Computed values

PdAu₄Ag (P-6m2), at 9 GPa / EAM (force field) / volume per atom: 16 Å^3/atom
In₆Au₄K (P-6m2) / PET-OMAD-S (machine-learned potential) / volume per atom: 23 Å^3/atom [experiment: volume = 22.70 Å³/atom (293 K, diffraction)]
Ni₃Mn₂CrP₃ (Amm2) / PBEsol / volume per atom: 11 Å^3/atom
CuPt-ordered In₀.₅Ga₀.₅Sb (R3m), -1.2% biaxial strain in the (0001) plane / PET-OMat-S (machine-learned potential) / volume per atom: 33 Å^3/atom